## Hf₂S₅Se₃Sn₂ (space group Cm, #8)
MACE-MPA-0+D3(BJ) (machine-learned potential) results
volume: 23.1 Å³ per atom

## tetragonal perovskite strontium stannate
GGA-PBE results
volume: 13.8 Å³ per atom
expt.: SrSnO3 (Pnma): volume = 13.07 Å³/atom (diffraction)

## CoIrNi₂Si₈ (space group R3̄m, #166)
r²SCAN results
volume: 13.4 Å³ per atom

## HfZr₅ (space group P6/mmm, #191)
PET-OMAD-S (machine-learned potential) results
volume: 22.1 Å³ per atom

## 4H-tin disulfide (space group P6₃mc, #186)
PBE+D3(BJ) results
volume: 22.5 Å³ per atom

## Mg3Cd (space group P63/mmc)
MACE-MPA-0 (machine-learned potential) results
volume: 21.9 Å³ per atom

## Mo₂Nb₂S₅Se (space group Pm, #6)
GFN1-xTB (tight binding) results
volume: 17.4 Å³ per atom

## Cd₂HgMg₂SSe₄ (space group Pm, #6)
PET-OMAD-S (machine-learned potential) results
volume: 26.7 Å³ per atom

## Bi4Sb4Te3Se3 (space group Cm)
LDA results
volume: 30.1 Å³ per atom

## AgLi (space group I4₁/amd, #141)
PET-OMat-S (machine-learned potential) results
volume: 16.5 Å³ per atom
expt.: AgLi (Pm-3m): volume = 15.90 Å³/atom (diffraction)

## Cd₃MgS₄Se₂Zn₂ (space group P3m1, #156)
LDA results
volume: 23.2 Å³ per atom

## C₈GeSi₆Sn (space group Cm, #8)
GGA-PBE results
volume: 11.5 Å³ per atom

## NiAs-type PtSn (space group P6₃/mmc, #194)
GGA-PBEsol results
volume: 20.0 Å³ per atom
expt.: volume = 19.91 Å³/atom (diffraction)

## La3YAl4O12 (space group Im-3m)
r²SCAN results
volume: 10.6 Å³ per atom

## corundum-type titanium(III) oxide (space group R3̄c, #167)
SevenNet-0 (machine-learned potential) results
volume: 10.6 Å³ per atom
expt.: volume = 10.44 Å³/atom (diffraction)

## Sn5Si3 (space group P-43m)
GGA-PBE results
volume: 30.0 Å³ per atom